Computed values

Formula & Space group & Case & Theory & Remark & Result & measured \\
\hline
Cs2ThI2Br4 & C2/m & - & r²SCAN+D4 & - & average ε_∞ 3.218; directionally averaged long-wavelength refractive index 1.794 & - \\
ZnO & I4/m & - & r²SCAN & without LO-TO splitting & top zone-centre optical mode 655 cm⁻¹ & ZnO (P63mc): highest zone-centre phonon 552 cm⁻¹ (the silent B1 mode, at 10 K, by inelastic neutron scattering, on a single crystal) \\
Sc6TaSbO2 & Fm-3m & keeping the Sc6TaNbO2 lattice & r²SCAN & - & min. optical phonon freq. at Γ (imag. as negative) 72.95 cm⁻¹ & - \\
FePdPt2 & P4/mmm & uniaxial strain ∥ [110]: +0.75% & r²SCAN & - & near-Fermi-level density of states (DOS, window half-width ≈ 0.2 eV) 0.653 states/eV per atom; largest local spin magnetic moment μ_spin 3.571 μ_B; strain energy 0.584 meV atom⁻¹; applied uniaxial stress (σ > 0 for tension) 1.732 GPa & - \\
Al4Sb3As & R-3m & - & r²SCAN & without LO-TO splitting & top zone-centre optical mode 282 cm⁻¹ & - \\
Ca2SnO4 & I4/mmm & - & r²SCAN & - & V/N 14 Å3/atom & Ca2SnO4 (Pbam): volume 13.02 Å³/atom (diffraction) \\
Ag2Zn3Al3 & R32 & - & HSE & doubtful & near-Fermi-level density of states (DOS, window half-width ≈ 0.2 eV) 0.128 states/eV per atom & - \\
NaAgPtCl6 & P312 & - & M06-SX & - & theoretical bandgap 2.8 eV & - \\
Co2RuSn & Fm-3m & - & r²SCAN+SOC & - & magnetic moment per atom 1.3 μ_B/atom & - \\
WIrCuAl3 & P2/m & - & SevenNet-0 (machine-learned potential) & doubtful: it relaxed to a cell whose proportions differ from the given one's by over 8%; without LO-TO splitting & top zone-centre optical mode 373 cm⁻¹ & - \\
LiNa2BN2 & I4/mmm & - & LDA & without LO-TO splitting & top zone-centre optical mode 1748 cm⁻¹ & - \\
Rb4AuI3 & Cmmm & - & TPSS & - & theoretical E_g^dir 3.588 eV & - \\
As4Se3 & Pnma & - & r²SCAN+D3(BJ) & - & min. optical phonon freq. at Γ (imag. as negative) 20.77 cm⁻¹ & - \\
ReMo3S4Se2Te2 & P3m1 & - & r²SCAN+D3(BJ) & - & V/N 20 Å3/atom & - \\
KPS2 & P-3m1 & - & SCAN & - & theoretical E_g^dir 1.612 eV & - \\
AgAl5 & P-1 & - & v2-sregTM & - & theoretical bandgap 0.0 eV & - \\
SnHf2SiO8 & P2/m & - & r²SCAN & - & harmonic mean of the directional hole effective masses 1.943 m0 & - \\
SiGe4C & P3m1 & +2.25% uniaxial strain along [1-100] & r²SCAN & - & near-Fermi-level density of states (DOS, window half-width ≈ 0.2 eV) 0.072 states/eV per atom; strain energy 3.951 meV atom⁻¹; applied uniaxial stress (σ > 0 for tension) 3.014 GPa & - \\
Zr3Al & Pmmn & on the lattice of Zr3Sn & GGA-PBEsol & - & intrinsic resistivity at 300 K 115 μΩ cm & unstrained Zr3Al (Pm-3m): resistivity 93 μΩ cm (293 K) \\
NaK3ZrSe4 & P-43m & - & HLE16 & - & average ε_∞ 2.306; directionally averaged long-wavelength refractive index 1.519; refractive index difference n_e − n_o 0.000 & - \\
B5N4Sb & I-4 & - & AFQMC & - & cohesive energy 5.397 eV per atom & - \\
MgYPt2 & P4/mmm & - & HSE & - & V/N 19 Å3/atom & - \\
rock-salt RaSe & Fm-3m & - & r²SCAN & - & a-axis length 6.847 Å; crystal density 6.311 g/cm^3; nearest-neighbor distance averaged over all atoms 3.424 Å; average distance between Ra and its 6 nearest neighbours 3.424 Å & a = 6.8 Å, density 6.43 g/cm³ \\
Re5S6Se4 & Cm & - & rVV10 & - & near-Fermi-level density of states (DOS, window half-width ≈ 0.4 eV) 0.429 states/eV per atom & - \\